{"formula": "I2Br", "sg": "#5", "case": "+3% uniaxial strain parallel to [010]", "xc": "rVV10", "remark": "without LO-TO splitting", "highest Γ-point phonon frequency [1/cm]": 158}
{"formula": "NbTiSi", "sg": "#139", "xc": "HSE06", "remark": "without LO-TO splitting", "highest Γ-point phonon frequency [1/cm]": 419}
{"formula": "CdPb3Se3Te", "sg": "R3m", "xc": "HISS", "remark": "without LO-TO splitting", "highest Γ-point phonon frequency [1/cm]": 178}
{"formula": "Ca2Si3O8", "sg": "#12", "xc": "PBEsol", "remark": "without LO-TO splitting", "highest Γ-point phonon frequency [1/cm]": 790}
{"formula": "Mn2InGe", "sg": "I4mm", "xc": "PET-OMat-S (machine-learned potential)", "remark": "without LO-TO splitting", "highest Γ-point phonon frequency [1/cm]": 298}
{"formula": "WIr7", "sg": "#225", "xc": "PBEsol", "remark": "without LO-TO splitting", "highest Γ-point phonon frequency [1/cm]": 200}
{"formula": "SbSBr", "sg": "#12", "case": "pressure: 4 GPa", "xc": "HSE06+D3", "remark": "without LO-TO splitting", "highest Γ-point phonon frequency [1/cm]": 339}
{"formula": "ZrSi2C3", "sg": "#44", "xc": "PET-OMat-S (machine-learned potential)", "remark": "without LO-TO splitting", "highest Γ-point phonon frequency [1/cm]": 776}
{"formula": "ZrV2O4", "sg": "#74", "case": "at the lattice parameters of TiV2O4", "xc": "PBEsol", "remark": "without LO-TO splitting", "highest Γ-point phonon frequency [1/cm]": 717}
{"formula": "rocksalt HgS", "sg": "#225", "xc": "HISS", "remark": "without LO-TO splitting", "highest Γ-point phonon frequency [1/cm]": 85, "expt.": "HgS (cinnabar, P3121): highest zone-centre phonon 347.6 cm⁻¹ (powder, Raman spectroscopy)"}
{"formula": "In5GaAs3PSb2", "sg": "#1", "case": "(010) biaxial strain, ε = +1.2%", "xc": "PET-MAD-S 1.6 (machine-learned potential)", "remark": "without LO-TO splitting", "highest Γ-point phonon frequency [1/cm]": 297}
{"formula": "La3O4I", "sg": "#123", "xc": "SG4", "remark": "without LO-TO splitting", "highest Γ-point phonon frequency [1/cm]": 508}
{"formula": "PdAuNiSn", "sg": "#156", "xc": "HSE06", "remark": "without LO-TO splitting", "highest Γ-point phonon frequency [1/cm]": 255}
{"formula": "Cs3Br2Cl", "sg": "Cmcm", "xc": "r2SCAN", "remark": "without LO-TO splitting", "highest Γ-point phonon frequency [1/cm]": 112}
{"formula": "TiNi5Sb", "sg": "#123", "xc": "PET-OMat-S (machine-learned potential)", "remark": "without LO-TO splitting", "highest Γ-point phonon frequency [1/cm]": 286}
{"formula": "Y2Ni2Ga", "sg": "#71", "xc": "PET-OMat-S (machine-learned potential)", "remark": "without LO-TO splitting", "highest Γ-point phonon frequency [1/cm]": 203}